Compound  Symmetry  Case  lab value  Method  Volume per atom [Å³/atom]
Tl10Sr9O14  C2/m  -  -  DFT (r2SCAN)  20.5
rhombohedral HfTmN₂  R-3m, No. 166  -  -  DFT-PBEsol  12.2
BiScSnO6  P42nm  -  -  r²SCAN+rVV10  12.5
orthorhombic Pt₂Re  Immm, No. 71  -  -  DFT (r2SCAN)  14.8
Hf11Ti35VSi  Pm  -  -  DFT (r2SCAN)  18.3
Hf11N12  Cmcm  no spin  -  DFT (r2SCAN)  11.7
trigonal Y₃SrSi₈CN₁₃  P3, No. 143  -  -  DFT (r2SCAN)  11.7
tetragonal Ni₈Mn₂TaSc  P-4m2, No. 115  -  -  DFT (r2SCAN)  12.4
rhombohedral Ac₄Sb₃F₃  R-3m, No. 166  -  -  DFT (r2SCAN)  28.5
hexagonal W₃Ti₂N₆  P6₃22, No. 182  -  -  DFT (r2SCAN)  10.3
trigonal Sn₃Pt₂Cs  P-3m1, No. 164  -  -  DFT (r2SCAN)  28.1
monoclinic ZrMg₃Li₂O₆  C2/m, No. 12  -  -  hybrid DFT (HSE06)  9.6
Mo5InB5  Cmmm  -  -  DFT (r2SCAN)  11.6
monoclinic TiSmO₂N  Pc, No. 7  -  -  r²SCANh  11.8
Ti8Ga2C4Bi3  R3  -  -  DFT (r2SCAN)  17.3
Pb2La2O7  Fd-3m  -  -  DFT (r2SCAN)  15.2
ThCr2Si2-type Co₂SrSi₂  -  -  -  DFT (r2SCAN)  16.5
trigonal TcLi₂O₃F₃  P31m, No. 157  -  -  DFT (r2SCAN)  10.5
monoclinic Nb₃TiN₆  P2₁/m, No. 11  -  -  DFT (r2SCAN)  9.8
orthorhombic SnMgGeO₄  Pnma, No. 62  NM calculation  -  r²SCAN+rVV10  15.3
AgZn14Hf13O42  P1  -  -  hybrid DFT (HSE06)  11.6
tetragonal InBiLa₂O₇  P4₁22, No. 91  -  -  HSEsol  14.3
CaHf4O9  I-4  -  -  DFT (r2SCAN)  11.8
tetragonal HgNbTa  P4/nmm, No. 129  -  -  DFT (r2SCAN)  19.1
tetragonal Hg₂Zr  P4/mmm, No. 123  -  -  DFT (r2SCAN)  26.8
orthorhombic TlCs₂Br₅  Pnma, No. 62  -  volume 37.94 Å³/atom (diffraction)  r²SCAN+rVV10  37.4
tetragonal Bi₂Nb₄Ta₉Ba  P4/nmm, No. 129  NM calculation  -  DFT (r2SCAN)  22.7
InNHCl  Pmn21  -  -  HSE06+D3  14.4
tetragonal TcZr₃Ba₂₄O₃₁F  P4mm, No. 99  -  -  DFT (r2SCAN)  20.8
orthorhombic ScSi  Cmcm, No. 63  -  -  DFT (r2SCAN)  18.1
trigonal Ga₆Ag₅O₁₂  P-3m1, No. 164  -  -  DFT (r2SCAN)  12.3
tetragonal HfBeTe  P4/nmm, No. 129  -  -  r²SCAN+rVV10  21.4